DFT results

Bi$_2$OS$_2$ (space group P4/nmm, #129) (under an applied pressure of 2 GPa) was studied in HSE06+D3(BJ), where its computed band gap equals 1.28 eV. Experiment gives Bi2OS2 (P4/nmm) an optical gap of 0.99 eV (from a Tauc plot that assumes a direct transition, at an unstated temperature, by diffuse reflectance, on a powder). AgH$_2$OCl (space group Pmma, #51) (ε$_{biax}$ = +1% in the (001) plane) was studied in HSE, where its computed band gap equals 2.96 eV. Within LDA, LaB4C4 (space group P-6m2) is found to have a computed band gap of 0.00 eV. Within rSCAN, ordered InAs$_{0.75}$Sb$_{0.25}$ (space group P$\bar{4}$m2, #115) is found to have a computed band gap of 0.00 eV. Within r²SCAN, Ta$_4$Au (space group I4/m, #87) is found to have a computed band gap of 0.00 eV. Nb2RuIrO8 (space group Imm2) was studied in sX-LDA, where its computed band gap equals 1.51 eV. MgCd$_3$Zn$_2$S$_6$ (space group P3m1, #156) (-3% biaxial strain in (11$\bar{2}$0), no Poisson relaxation) was studied in LDA, where its computed band gap equals 1.52 eV. C$_9$H$_{11}$NO$_3$ (space group P1, #1) (under an applied pressure of 1 GPa) was studied in HSE06+D3(BJ), where its computed band gap equals 4.60 eV. AgCdAlTe3 (space group Cm) (+1.6% biaxial strain in the (001) plane, other dimensions held) was studied in HSE, where its computed band gap equals 1.20 eV. Within AM05, MgAg2GeTe4 (space group P1) (remark: doubtful: the gap is so narrow that the bands may be crossed or inverted) is found to have a computed band gap of 0.04 eV. Within HSE, HfTi3C3Si (space group R3m) (-0.5% uniaxial strain along [0001]) is found to have a computed band gap of 0.00 eV. Within HSE, Au3Sn (space group Fm-3m) is found to have a computed band gap of 0.00 eV. Within GGA-PBEsol, MgGaAlSe$_2$TeS (space group P1, #1) (67% unlike-species pairs, P1 ordering) is found to have a computed band gap of 1.85 eV. SrTi$_3$O$_7$ (space group P2$_1$/m, #11) (uniaxial strain ε = -1% along [100]) was studied in GW (G0W0@HSE06), where its computed band gap equals 4.66 eV. anatase titanium(IV) oxide was studied in HSE06+D3(BJ), where its computed band gap equals 3.61 eV. In the lab, it shows a band gap of 3.2 eV (anatase, bulk value). ordered BiSe$_{1.75}$S$_{0.25}$ (space group Cm, #8) (uniaxial strain ε = -0.8% along [010]) was studied in HSE06+D3(BJ), where its computed band gap equals 1.28 eV. Within vdW-DF3-opt1, C20H16Br2 (space group P-1) (at 4.5 GPa) is found to have a computed band gap of 2.81 eV. ordered Mg$_{0.5}$Hg$_{0.5}$Te (space group Pmn2$_1$, #31) (uniaxial strain ε = +1.5% along [010]) was studied in PBEsol+D3, where its computed band gap equals 0.68 eV. Within HSE, Cd3HgSe4 (space group Pmm2) is found to have a computed band gap of 1.03 eV. Within HSE, CaIn$_2$SnO$_6$ (space group R$\bar{3}$, #148) is found to have a computed band gap of 3.85 eV. Cr$_4$MoN$_3$ (space group P6$_3$/mmc, #194) was studied in HSE (remark: not the ground state; doubtful), where its computed band gap equals 0.00 eV. ordered Sr$_{0.5}$Ca$_{0.5}$Y$_2$O$_4$ (space group Amm2, #38) (ε$_{biax}$ = -2.4% in the (001) plane) was studied in r²SCAN, where its computed band gap equals 3.53 eV. Sn$_2$PtS$_3$Se$_3$ (space group P3m1, #156) (ε$_{biax}$ = -0.8% in the (0001) plane) was studied in LDA, where its computed band gap equals 0.26 eV. Within HSE, Pt$_2$NiAl$_3$ (space group P4/mmm, #123) is found to have a computed band gap of 0.00 eV. SbIn$_3$S$_4$Te$_2$ (space group Cm, #8) (uniaxial strain ε = -1.6% along [001]) was studied in HSE, where its computed band gap equals 2.28 eV. LiNbIrAl (space group P4/nmm, #129) was studied in HISS, where its computed band gap equals 0.00 eV. Within DD-RSH-CAM, α-cristobalite germanium(IV) oxide (space group P4$_1$2$_1$2, #92) (uniaxial strain ∥ [100]: +2%, transverse dimensions constant) is found to have a computed band gap of 8.29 eV. In the lab, unstrained GeO2 (rutile, P42/mnm) shows a band gap of 4.68 eV. Within v2-sregTM, In$_5$Te$_6$ (space group C2/m, #12) is found to have a computed band gap of 0.00 eV. Within LDA, PdPt4 (space group C2/m) (+0.5% uniaxial strain along [010]) is found to have a computed band gap of 0.00 eV. GaTaO$_4$ (gallium orthotantalate) (space group P$\bar{4}$2$_1$m, #113) was studied in RS-DDH+SOC, where its computed band gap equals 4.51 eV. In the lab, GaTaO4 (P2/c) shows a band gap of 4.61 eV (powder, diffuse reflectance). VCrPt$_6$ (space group P4/mmm, #123) (+1.5% biaxial strain in (001), no Poisson relaxation) was studied in HSE, where its computed band gap equals 0.00 eV. SbAl$_2$B$_2$As$_5$ (space group R3m, #160) was studied in HSE, where its computed band gap equals 0.00 eV.